First-principles data

* orthorhombic SrLaRu in Cmcm, orthorhombic: DFT (r2SCAN) volume 32 Å^3/atom
* tetragonal TiGa2Al in I4/mmm, tetragonal: DFT (r2SCAN) calculated density 5.805 g/cm³, mean nearest-neighbour distance 2.683 Å, a-axis length 3.794 Å, unit cell dimension c 8.518 Å, mean distance between the titanium site and the 12 closest atoms 2.795 Å
* trigonal potassium lutetium sulfide in P-3m1, trigonal: PET-MAD-S 1.6 (machine-learned potential) volume 25 Å^3/atom [measured: KLuS2 (R-3m): volume 24.61 Å³/atom (301 K, diffraction)]
* rhombohedral LaPd2Ga in R-3m, rhombohedral: TM volume 20 Å^3/atom
* trigonal Hf2SiS6 in P-31m, trigonal: r2SCAN+rVV10 volume 21 Å^3/atom
* orthorhombic In5Sn in Cmmm, orthorhombic: SOGGA volume 25 Å^3/atom
* β-gallium sesquiselenide, +3% (010) biaxial strain: DFT-LDA strain energy 11.28 meV per atom, average in-plane stress (tensile positive) 2.521 GPa
* PtPd2 in P-3m1, +3% biaxial strain in the (0001) plane: HSE12s lowest zone-centre optic mode frequency (negative when imaginary) 90.89 cm^-1
* triclinic Ca2Bi2O7 in P-1, triclinic: SOGGA11-X computed direct band gap 4.409 eV
* Zn2ScAl3O8 in R-3m, on the lattice of Zn2ScGa3O8: MACE-MPA-0 (machine-learned potential) (remark: without LO-TO splitting) highest Γ-point phonon frequency 627 cm^-1
* rhombohedral TiSn2Se6 in R-3, rhombohedral: r2SCAN+D3(BJ) (remark: doubtful: it relaxed to a cell whose proportions differ from the given one's by over 8%) bulk modulus 32 GPa
* monoclinic Ba3CaP4As4 in Cm, monoclinic: hybrid DFT (HSE06) DOS within ~0.4 eV of EF 0.142 states/eV per atom
* monoclinic Si3C in C2/m, monoclinic: DFT (PBEsol) lowest zone-centre optic mode frequency (negative when imaginary) -55.21 cm^-1
* K4Pd2S3O3 in Cm: AM05 (remark: doubtful) electron effective mass m* 1.49 mₑ
* BaAg2As2 in I4/mmm: DFT (PBEsol) DOS within ~0.2 eV of EF 0.415 states/eV per atom
* Cs4BeAs2 in R-3m: BEEF-vdW electron effective mass m* 0.30 mₑ